First-principles data

1. α-V2O5 (space group Pmmn), +3% biaxial strain in the (100) plane, other dimensions held: r2SCAN meta-GGA energy relative to the unstrained cell 10.40 meV/atom, mean in-plane stress, positive in tension 4.013 GPa
2. Ti2Ir (space group I4/mmm): HSE06 hybrid DFT elastic Debye temperature 463.0 K
3. Mn₂InGa₂ (space group Cmmm): HSE06 hybrid DFT (remark: not the ground state; doubtful: it relaxed to a cell whose proportions differ from the given one's by over 8%) volume 18 Å³ per atom
4. Li2MgCl2Br2 (space group Cmmm): GGA-PBEsol elastic Debye temperature 254.4 K
5. Ta₂Ru (space group P4/mmm): r2SCAN meta-GGA resistivity from phonons at 300 K (in the basal plane) 41.53 μΩ cm, resistivity from phonons at 300 K (along c) 89.77 μΩ cm, electron-phonon coupling constant λ 0.704, electrons' mean free path at 300 K 3.418 nm
6. ZrVS₄ (space group Cm): HSE06+D3(BJ) bulk modulus 49 GPa
7. ordered Zr₀.₅Ti₀.₅Se₂ (space group P2/m): vdW-DF2 volume 27 Å³ per atom [expt.: volume = 23.13 Å³/atom (diffraction)]
8. Ca₂Zn₂SiAl (space group P6̄m2): PET-OMAD-S (machine-learned potential) bulk modulus 46 GPa
9. KBa2O6At (space group R-3): HSE06 hybrid DFT volume 17 Å³ per atom
10. strontium carbonate (space group Imm2): BEEF-vdW formation energy -2.3 eV per atom [expt.: SrCO3 (Pnma): formation enthalpy = -1220.1 kJ/mol (298 K)]
11. Pt₃In (space group Cmmm): r2SCAN meta-GGA electron-phonon coupling constant λ 0.233, electrons' mean free path at 300 K 11.38 nm
12. Au (space group Fm-3m): DFT-LDA density of states within about 0.2 eV of the Fermi level 0.280 states/eV per atom, mean Fermi velocity 13.46 10⁵ m/s, shear modulus (Hill average) 25.10 GPa, Young's modulus (Hill average) 72.21 GPa, elastic constant C11 214.2 GPa, elastic constant C12 186.9 GPa [expt.: shear modulus = 28 GPa (fcc, polycrystal), Young's modulus = 80 GPa, C11 = 186 GPa (single crystal, 298 K, adiabatic), C12 = 162.98 GPa (single crystal, 296.5 K)]